Simulation summary

- Th3Si2 [P4/mbm, no. 127]: HSE06 formation energy -0.80 eV per atom; vs observed: formation enthalpy = -279.6 kJ/mol (298 K)
- chalcopyrite ZnGeP2: r2SCANh formation energy -0.30 eV per atom; vs observed: formation enthalpy = -96.7 kJ/mol
- Nd3Ni13B2 [P6/mmm]: HSE06 formation energy -0.34 eV per atom
- orthorhombic Al2W3O12: MS2 formation energy -2.41 eV per atom
- monoclinic CsH2PO4 [P2_1/m, no. 11]: r2SCAN formation energy -1.96 eV per atom; vs observed: formation enthalpy = -374 kcal/mol (298 K)
- LaRh [Cmcm, no. 63]: PBE0 formation energy -0.91 eV per atom; vs observed: formation enthalpy = -113 kJ/mol, or -0.584 eV/atom (298 K, high temperature calorimetry)
- cubic Rb2TeI6: rVV10 formation energy -0.76 eV per atom
- ICl [P2_1/c, no. 14]: BEEF-vdW formation energy -0.23 eV per atom; vs observed: formation enthalpy = -8.44 kcal/mol (α, 298 K)
- beta-MgMoO4 [C2/m, no. 12]: r2SCAN formation energy -2.48 eV per atom; vs observed: formation enthalpy = -1401.2 kJ/mol (298 K)
- tetragonal LaC2: MS2 formation energy -0.20 eV per atom; vs observed: formation enthalpy = -17 kcal/mol (298 K)
- Sr4V2O4(Se2O5)(SeO3)4 [Fdd2, no. 43]: HSE06 formation energy -1.81 eV per atom
- C15 HfCo2 [Fd-3m, no. 227]: r2SCAN formation energy -0.28 eV per atom; vs observed: formation enthalpy = -118.2 kJ/mol (298 K, direct synthesis calorimetry)
- Ni4B3 [Pnma]: MS2 formation energy -0.19 eV per atom; vs observed: formation enthalpy = -179.1 kJ/mol (orthorhombic, 298 K)
- kagome Fe3Sn2: rVV10 formation energy 0.06 eV per atom
- Cr2N [P-31m]: r2SCAN+rVV10 formation energy -0.48 eV per atom; vs observed: formation enthalpy = -31 kcal/mol
- demicheleite-(Cl) (BiSCl): vdW-DF3-opt2 formation energy -0.78 eV per atom; vs observed: formation enthalpy = -207.5 kJ/mol, or -0.7169 eV/atom (powder, 298 K, decomposition pressure measurements)
- Mn2Al3Si3O11(OH)3 [P21/m]: BLYP formation energy -2.38 eV per atom
- SbAs [R3m, no. 160]: r2SCAN formation energy 0.00 eV per atom
- KEuSiS4 [P2_1, no. 4]: B3LYP formation energy -1.42 eV per atom
- Mg7Si4O14(OH)2 [C2, no. 5]: LDA formation energy -2.95 eV per atom
- Cu12Sb4S13 [I-43m]: revPBE formation energy -0.19 eV per atom; vs observed: formation enthalpy = -929.8 kJ/mol (powder, 298 K, EMF with a Cu+ solid electrolyte)
- hexagonal P4O10 [R3c]: rVV10 formation energy -1.93 eV per atom; vs observed: formation enthalpy = -713.2 kcal/mol (hexagonal (H form), 298 K)
- Cu3Au-type PdAu3: PBE formation energy -0.07 eV per atom; vs observed: PdAu3 (alloy, Fm-3m): formation enthalpy = -32 kJ/mol (298 K, direct reaction calorimetry)
- Bi2Hg3S2Cl8 [C2/m, no. 12]: PBE formation energy -0.76 eV per atom